[DFT-PBE] cubic Cs4I3Br (Im-3m), at p = 3 GPa: static relative permittivity = 7
[RPBE] TiNbCu2 (Pmm2): near-Fermi-level density of states (DOS, window half-width ≈ 0.2 eV) = 0.757 states/eV per atom, Fermi velocity averaged over the Fermi surface = 3.668 10⁵ m/s
[rev-vdW-DF2] Sn2OH2 (C2/m), +0.75% biaxial strain in the (010) plane: hole effective mass (harmonic mean over directions) = 0.308 m_0, strain-induced change in total energy = 0.088 meV atom⁻¹, average in-plane stress (tensile positive) = 0.396 GPa
[DFT-PBEsol] tetragonal Pb2NbSnO6 (lead niobium tin oxide) (P4/mmm): density ρ = 8.857 g cm⁻³, avg. NN distance r_NN = 2.182 Å, unit-cell parameter a = 4.077 Å, length of lattice vector c = 8.143 Å, mean bond length between the Nb site and its 6 nearest neighbours = 2.016 Å
[DFT-PBEsol] MnFePtNi5 (P4/mmm): average volume per atom = 11 Å^3/atom
[DFT-r2SCAN] orthorhombic HfZrTi2O8 (hafnium zirconium titanium oxide) (Cmm2), +1% uniaxial deformation along [100]: unit-cell parameter a = 6.741 Å, cell length b = 6.693 Å, length of lattice vector c = 6.184 Å, density ρ = 5.875 g cm⁻³, avg. NN distance r_NN = 1.977 Å, minimum distance from Zr to its nearest neighbors = 2.082 Å
[DFT-PBE] HoN (Fm-3m): Fermi velocity averaged over the Fermi surface = 0.321 10⁵ m/s, largest local magnetic moment (spin contribution) = 3.879 μ_B; vs expt.: ordered moment 8.9 μB (rock salt, for Ho)
[PBE+D3] theta-Al2O3: electron effective mass = 0.38 m_0
[DFT-PBE] orthorhombic CoB (cobalt boride) (Cmcm), ε = +2.4% along [100], all other strain components zero (remark: without LO-TO splitting): highest Γ-point phonon frequency = 680 1/cm
[DFT-r2SCAN] α′-Ag3In (Pm-3m): Fermi velocity averaged over the Fermi surface = 12.66 10⁵ m/s, Hill-averaged shear modulus G_H = 22.68 GPa, E_VRH = 62.81 GPa, elastic modulus C11 = 103.1 GPa, elastic modulus C12 = 84.50 GPa, elastic modulus C44 = 40.52 GPa; vs expt.: Ag3In (alloy, P63/mmc): Young's modulus 82.3 GPa (303 K, nanoindentation)
[DFT-PBEsol] monoclinic LaYH2O4 (Pm): unit-cell parameter a = 4.341 Å, cell length b = 3.742 Å, length of lattice vector c = 6.159 Å, density ρ = 5.134 g cm⁻³, avg. NN distance r_NN = 1.639 Å, lattice angle β of the conventional cell = 108.2 degrees
[HSE06@PBE] rhombohedral MgO2 (magnesium oxide) (R-3m): computed energy gap = 4.6 eV; vs expt.: MgO2 (Pa-3): optical gap 4.41 eV (nanostructure, UV-Vis absorption)
[DFT-PBEsol] hexagonal Ti-Ga compound Ti2Ga (P63/mmc), ε = +2% along [11-20], all other strain components zero: near-Fermi-level density of states (DOS, window half-width ≈ 0.2 eV) = 1.193 states/eV per atom, strain-induced change in total energy = 5.076 meV atom⁻¹, uniaxial normal stress (compression negative) = 4.761 GPa
[DFT-PBEsol] CdHgSTe (R3m), at 1 GPa: minimum optical phonon frequency ω_min at the Γ point (imaginary modes negative) = 21.50 1/cm
[MACE-MPA-0 (machine-learned potential)] Ba2NbZrO6 (P4/mmm): average volume per atom = 15 Å^3/atom
[PBE+D3(BJ)] WMoS2Se2 (P3m1): average volume per atom = 18 Å^3/atom